Computed values

MgZnO2 (R3m) / PBE+D3(BJ) (remark: doubtful: it includes the strain energy of another functional's geometry) / ΔHf -2.1 eV per atom
InAl2As2Sb (I-4m2) / PET-OMAD-S+D3(BJ) (machine-learned potential) (remark: without LO-TO splitting) / maximum zone-center phonon frequency (no LO-TO splitting) 356 cm⁻¹
trigonal barium disilicide (P-3m1) / DFT (r2SCAN) / volume per atom 26 A^3/atom [experiment: volume 25.20 Å³/atom (diffraction)]
Ca4Te3S (Pm-3m) / DFT-PBEsol / ΔHf -1.7 eV per atom
hcp magnesium / rSCAN / volume per atom 23 A^3/atom [experiment: volume 23.79 Å³/atom (diffraction)]
zinc telluride, +1% biaxial strain in the (001) plane, other dimensions held / LAK / mh* (harmonic average over directions) 0.232 mₑ / strain energy per atom 1.948 meV per atom / direction-averaged in-plane stress σip (positive for tension) 0.790 GPa [experiment: unstrained ZnTe (zinc blende, F-43m): hole mass 0.6 m_e (single value)]
boron nitride (F-43m), at 2 GPa / PBE+D3 / electron band mass 0.39 mₑ
iridium, at 2.5 GPa / optB88-vdW / density of states within about 0.2 eV of the Fermi energy 0.947 states/eV per atom / average Fermi velocity 7.716 10⁵ m/s
HfSiC2 (P-4m2) / PET-OMat-S+D3(BJ) (machine-learned potential) / ΔHf 0.0 eV per atom
half-Heusler TiPtGe (F-43m), at 3 GPa / r2SCAN+SOC / calculated min. direct gap 1.919 eV
rock-salt sodium fluoride / DFT-PBEsol / Poisson's ratio νH in the Hill approximation 0.234 / longitudinal sound velocity vl (polycrystalline) 5.712 km s⁻¹ / transverse elastic wave velocity in the polycrystal 3.365 km s⁻¹ / elastic Debye temperature θD 477.9 K [experiment: Poisson's ratio 0.24 (single crystal, 300 K, isotropic average of handbook single-crystal elastic constants), longitudinal speed of sound 5.666 km/s (isotropic speed), transverse speed of sound 3.33 km/s (cubic, single crystal, 298 K), Debye temperature 492 K (cubic, single crystal)]
TiNbC2 (P4/mmm) / DFT-PBEsol / in-plane ρλ product 9.611 10⁻¹⁶ Ω m² / bulk resistivity × MFP, c direction 9.316 10⁻¹⁶ Ω m²
CoNiSn2 (P4/mmm) / DFT (r2SCAN) / C13 113.4 GPa / C33 179.5 GPa / C44 14.30 GPa / direction-averaged ωp 4.795 eV / free-carrier plasma energy in the ab plane 4.993 eV / unscreened plasma frequency along c 4.374 eV
GaBAs2 (R3m), -1.5% uniaxial strain along [0001] / DFT-PBEsol / volume per atom 18 A^3/atom
CsIn (Fd-3m) / DFT (r2SCAN) (remark: doubtful) / density of states within about 0.2 eV of the Fermi energy 0.141 states/eV per atom
LiPdIn2 (Fm-3m) / DFT-PBEsol / density 8.245 g/cc / average nearest-neighbour interatomic distance 2.820 Å / length of lattice vector a 6.513 Å / mean distance d_avg of the 8 nearest atoms from the In site 2.820 Å
BaMg2Sb2 (P-3m1), at 3 GPa / HSE06@PBE / calculated electronic band gap 1.3 eV
PtCu2Al (P-3m1) / PET-MAD-S 1.6 (machine-learned potential) / C44 60.42 GPa / Poisson's ratio νH in the Hill approximation 0.308 / longitudinal sound velocity vl (polycrystalline) 4.707 km s⁻¹ / transverse elastic wave velocity in the polycrystal 2.481 km s⁻¹ / elastic Debye temperature θD 347.1 K
GeSi3 (P3m1), -1.6% biaxial strain in the (0001) plane / DFT-PBEsol / strain energy per atom 7.357 meV per atom / direction-averaged in-plane stress σip (positive for tension) -3.621 GPa
LaTe (P63/mmc) / rSCAN (remark: doubtful) / density of states within about 0.2 eV of the Fermi energy 0.706 states/eV per atom
ScGaN2 (P3m1) / DFT-PBEsol / K0 157 GPa
gold(I) sulfide (Pn-3m), -1% biaxial strain in the (001) plane / DFT (r2SCAN) / density 9.651 g/cc / average nearest-neighbour interatomic distance 2.284 Å / minimum first-shell distance around Au 2.284 Å / distance from Au to its farthest first-shell neighbor 2.284 Å / perpendicular strain ε⊥ along the (001) normal 1.847 % [experiment: unstrained Au2S (cubic, Pn-3m): density 11 g/cm³ (298 K)]
calcite-type sodium nitrate / LAK / calculated min. direct gap 3.947 eV
breithauptite (nickel antimonide) (P63/mmc), +1.5% uniaxial strain along [0001] / DFT-PBEsol / lowest q = 0 optical phonon frequency ν_opt (minus sign if imaginary) 136.3 cm⁻¹ / ab-plane electron-phonon resistivity at room temperature 7.882 μΩ cm / c-axis resistivity due to electron-phonon scattering at room temperature 9.980 μΩ cm / total EPC strength λ 0.274 / electron mean free path at room temperature 12.21 nm